We ran PET-MAD-S 1.6 (machine-learned potential) on Ge7C (space group P-43m) (remark: without LO-TO splitting) and found that its highest-frequency Γ mode without LO–TO splitting is 512 cm-1.

We ran PBEsol on ordered Mg$_{0.5}$Zn$_{0.5}$SiO$_{3}$ (space group R3) (remark: without LO-TO splitting) and found that its highest-frequency Γ mode without LO–TO splitting is 770 cm-1.

We ran PBEsol on wurtz-stannite SnCdLi$_{2}$S$_{4}$ (+1.2% equibiaxial strain in (001)) (remark: without LO-TO splitting) and found that its highest-frequency Γ mode without LO–TO splitting is 388 cm-1.

When double perovskite BiCuCs$_{2}$Cl$_{6}$ (under 2 GPa) is calculated with SevenNet-l3i5 (machine-learned potential) (remark: without LO-TO splitting), the highest-frequency Γ mode without LO–TO splitting is 268 cm-1.

We ran LDA on a 2D sheet of GeSe (uniaxial ε = +0.75% along the shortest lattice translation) (remark: without LO-TO splitting) and found that its highest-frequency Γ mode without LO–TO splitting is 238 cm-1.

When TiSi (space group Cmmm) (-2.4% axial strain in the [001] direction) is calculated with PBE (remark: without LO-TO splitting), the highest-frequency Γ mode without LO–TO splitting is 368 cm-1.

We ran PBE on Al2AsSb (space group R3m) (remark: without LO-TO splitting) and found that its highest-frequency Γ mode without LO–TO splitting is 346 cm-1.

We ran MACE-MPA-0 (machine-learned potential) on MoCrN$_{2}$ (space group Pmm2) (remark: without LO-TO splitting) and found that its highest-frequency Γ mode without LO–TO splitting is 536 cm-1.

When GaSc$_{2}$N$_{3}$ (space group Immm) (+3.6% axial strain in the [100] direction) is calculated with LDA (remark: without LO-TO splitting), the highest-frequency Γ mode without LO–TO splitting is 575 cm-1.

When BiFeV (space group F$\bar{4}$3m) is calculated with PET-OMat-S (machine-learned potential) (remark: without LO-TO splitting), the highest-frequency Γ mode without LO–TO splitting is 236 cm-1.

When In<sub>3</sub>N<sub>4</sub>Tl (space group P3m1) is calculated with GFN1-xTB (tight binding) (remark: without LO-TO splitting), the highest-frequency Γ mode without LO–TO splitting is 455 cm-1.

We ran PET-OMat-S (machine-learned potential) on ordered W$_{0.75}$Mo$_{0.25}$O$_{3}$ (space group P4) (-3% equibiaxial strain in (100)) (remark: without LO-TO splitting) and found that its highest-frequency Γ mode without LO–TO splitting is 1050 cm-1.

When ordered Mg$_{0.5}$Cd$_{0.5}$S$_{0.5}$Se$_{0.5}$ (space group R3m) (-1.2% axial strain in the [0001] direction) is calculated with PET-OMat-S (machine-learned potential) (remark: without LO-TO splitting), the highest-frequency Γ mode without LO–TO splitting is 327 cm-1.

When TaTe$_{4}$ (space group P4/mcc) is calculated with PBEsol (remark: without LO-TO splitting), the highest-frequency Γ mode without LO–TO splitting is 181 cm-1.

In the lab, Si0.5Ge0.5 (diamond-type random alloy, Fd-3m) shows a highest zone-centre phonon of 490 cm⁻¹ (film, 300 K, Raman scattering). We ran LDA on ordered Si$_{0.5}$Ge$_{0.5}$ (space group R$\bar{3}$m) (remark: without LO-TO splitting) and found that its highest-frequency Γ mode without LO–TO splitting is 487 cm-1.

We ran PBEsol on AlGa$_{2}$PAs$_{2}$ (space group P3m1) (remark: without LO-TO splitting) and found that its highest-frequency Γ mode without LO–TO splitting is 411 cm-1.

When ordered Sn$_{0.125}$Si$_{0.375}$Ge$_{0.5}$ (space group Amm2) is calculated with PBE (remark: without LO-TO splitting), the highest-frequency Γ mode without LO–TO splitting is 379 cm-1.

When Al$_{4}$NiPt$_{3}$ (space group R3) (+1% equibiaxial strain in (0001)) is calculated with EAM (force field) (remark: without LO-TO splitting), the highest-frequency Γ mode without LO–TO splitting is 316 cm-1.

When ordered HfGe$_{0.5}$Si$_{0.5}$O$_{4}$ (space group Cmm2) is calculated with PBEsol (remark: without LO-TO splitting), the highest-frequency Γ mode without LO–TO splitting is 843 cm-1.

When V$_{3}$Ga$_{3}$N$_{8}$ (space group P$\bar{6}$) is calculated with SevenNet-0 (machine-learned potential) (remark: without LO-TO splitting), the highest-frequency Γ mode without LO–TO splitting is 823 cm-1.

We ran PBE on Zn$_{2}$Cd$_{3}$MgO$_{6}$ (space group P3m1) (remark: without LO-TO splitting) and found that its highest-frequency Γ mode without LO–TO splitting is 574 cm-1.

We ran SevenNet-0 (machine-learned potential) on ordered Ba$_{0.5}$Sr$_{0.5}$Ti$_{0.5}$Zr$_{0.5}$O$_{3}$ (space group Pmmm) (remark: without LO-TO splitting) and found that its highest-frequency Γ mode without LO–TO splitting is 759 cm-1.

We ran PET-OMAD-S+D3(BJ) (machine-learned potential) on a 2D sheet of ordered In$_{0.5}$Ga$_{0.5}$Se (remark: without LO-TO splitting) and found that its highest-frequency Γ mode without LO–TO splitting is 270 cm-1.

We ran PET-MAD-S 1.6 (machine-learned potential) on trigonal Mg$_{3}$Sb$_{2}$ (remark: without LO-TO splitting) and found that its highest-frequency Γ mode without LO–TO splitting is 250 cm-1.

We ran PET-OMat-S (machine-learned potential) on Ni$_{2}$Ir$_{3}$Ag (space group P3m1) (remark: without LO-TO splitting) and found that its highest-frequency Γ mode without LO–TO splitting is 265 cm-1.

We ran PET-OMat-S (machine-learned potential) on AlGaNP (space group P3m1) (under 1.5 GPa) (remark: without LO-TO splitting) and found that its highest-frequency Γ mode without LO–TO splitting is 683 cm-1.

We ran PET-OMat-S (machine-learned potential) on Ge$_{6}$SnSe$_{7}$ (space group I4/mmm) (remark: without LO-TO splitting) and found that its highest-frequency Γ mode without LO–TO splitting is 198 cm-1.

Experimentally, unstrained Sb (A7 (Sb-I), R-3m) has a highest zone-centre phonon of 149.8 cm⁻¹ (300 K, Raman spectroscopy). We ran PBEsol on rhombohedral Sb (under +4.5% shear between [0001] and [1$\bar{1}$00]) (remark: without LO-TO splitting) and found that its highest-frequency Γ mode without LO–TO splitting is 134 cm-1.

Measurements on WS2 (P63/mmc) find a highest zone-centre phonon of 438.3 cm⁻¹ (powder, 300 K, infrared reflectance). When tungstenite (WS$_{2}$) (space group P6$_{3}$/mmc) is calculated with LDA (remark: without LO-TO splitting), the highest-frequency Γ mode without LO–TO splitting is 442 cm-1.

When ordered W$_{0.5}$Mo$_{0.5}$Te$_{2}$ (space group P$\bar{6}$m2) is calculated with rVV10 (remark: without LO-TO splitting), the highest-frequency Γ mode without LO–TO splitting is 271 cm-1.

In experiments on unstrained ZnO (P63mc), the highest zone-centre phonon is 551.7 cm⁻¹ (single crystal, 10 K, inelastic neutron scattering). When body-centered tetragonal ZnO (+2% axial strain in the [001] direction) is calculated with RPBE (remark: without LO-TO splitting), the highest-frequency Γ mode without LO–TO splitting is 540 cm-1.

When ordered AlP$_{0.5}$As$_{0.5}$ (space group P3m1) (-0.75% equibiaxial strain in (0001)) is calculated with r2SCAN (remark: without LO-TO splitting), the highest-frequency Γ mode without LO–TO splitting is 473 cm-1.